Within PBEsol, MoMnC in P2₁/c is found to have a total magnetic moment per atom of 0.00 μ_B/atom.
Within r²SCAN+rVV10, ScInSe3 in I41/amd is found to have a total magnetic moment per atom of 0.00 μ_B/atom.
Mg₂NF in P3̄m1 was studied in r2SCAN, where its total magnetic moment per atom equals 0.00 μ_B/atom.
Within r2SCAN, MnNi4Be2Ga in P4/nmm (remark: the magnetic order is undecided) is found to have a total magnetic moment per atom of 0.00 μ_B/atom.
Rh2O3 in R-3c was studied in r²SCAN+U+rVV10, where its total magnetic moment per atom equals 0.00 μ_B/atom.
Cs₂BaI₄ in R3̄ was studied in r2SCAN, where its total magnetic moment per atom equals 0.00 μ_B/atom.
BeP in P42/mnm was studied in r²SCAN+rVV10, where its total magnetic moment per atom equals 0.00 μ_B/atom.
SrRu₂S₅ in I4/mcm was studied in r2SCAN, where its total magnetic moment per atom equals 0.00 μ_B/atom.
Within r²SCAN+rVV10, Ni2Ir2S5 in R-3m is found to have a total magnetic moment per atom of 0.10 μ_B/atom.
Within r2SCAN, InMoO in P2/m is found to have a total magnetic moment per atom of 0.00 μ_B/atom.
Na₂Cu₃O₄ in Pnma was studied in r2SCAN (remark: the magnetic order is undecided), where its total magnetic moment per atom equals 0.12 μ_B/atom.
SrY₂ZnO₅ in Pna2₁ was studied in r²SCAN+rVV10, where its total magnetic moment per atom equals 0.00 μ_B/atom.
Within r2SCAN, strontium iodide in Pnma is found to have a total magnetic moment per atom of 0.00 μ_B/atom.
MgTa2O4 in Pnnm was studied in r2SCAN, where its total magnetic moment per atom equals 0.00 μ_B/atom.
Within r²SCAN+rVV10, HfRu2Se6 in Pnnm is found to have a total magnetic moment per atom of 0.00 μ_B/atom.
ScZr₃N₅ in P6₃/mmc was studied in r2SCAN, where its total magnetic moment per atom equals 0.00 μ_B/atom.
W₃Co₂Al in Fd3̄m was studied in r2SCAN, where its total magnetic moment per atom equals 0.63 μ_B/atom.
Co₂ZnGe in Fm3̄m was studied in r2SCAN, where its total magnetic moment per atom equals 0.00 μ_B/atom.
LiGa₄PbAs₃ in P4̄3m was studied in r2SCAN, where its total magnetic moment per atom equals 0.00 μ_B/atom.
Within r2SCAN, aluminum nitride in R3̄m is found to have a total magnetic moment per atom of 0.00 μ_B/atom.
CeY2H6 in I4/mmm was studied in r2SCAN (remark: the magnetic order is undecided), where its total magnetic moment per atom equals 0.00 μ_B/atom.
Mn4C3N in P-43m was studied in r2SCAN, where its total magnetic moment per atom equals 1.12 μ_B/atom.
Within r2SCAN, Fe₃Se₂S in Pmmn is found to have a total magnetic moment per atom of 0.00 μ_B/atom.
Within r2SCAN, VMo₂GaB₄ in Pmmm is found to have a total magnetic moment per atom of 0.00 μ_B/atom.
As measured, GdTaO4 (C2/c) has a saturation moment per atom of 1.147 μB (powder, saturating magnetisation at 2 K and 9 T). GdTaO4 in P2/c was studied in r2SCAN, where its total magnetic moment per atom equals 0.00 μ_B/atom.
Within r2SCAN, Ti7Si3 in P-1 is found to have a total magnetic moment per atom of 0.00 μ_B/atom.
ScMoN₂ in P4̄m2 was studied in r2SCAN, where its total magnetic moment per atom equals 0.00 μ_B/atom.
HfSiF₈ in P4₂/m was studied in r²SCAN+rVV10, where its total magnetic moment per atom equals 0.00 μ_B/atom.
BaSrGe in Pnma was studied in r2SCAN, where its total magnetic moment per atom equals 0.00 μ_B/atom.
Within r²SCAN+U, FePtInO₅ in P2₁ is found to have a total magnetic moment per atom of 0.00 μ_B/atom.
Within r²SCAN+rVV10, AsTe in P21/c is found to have a total magnetic moment per atom of 0.00 μ_B/atom.
FeCoGe2 in R3m was studied in r2SCAN (remark: the magnetic order is undecided), where its total magnetic moment per atom equals 0.00 μ_B/atom.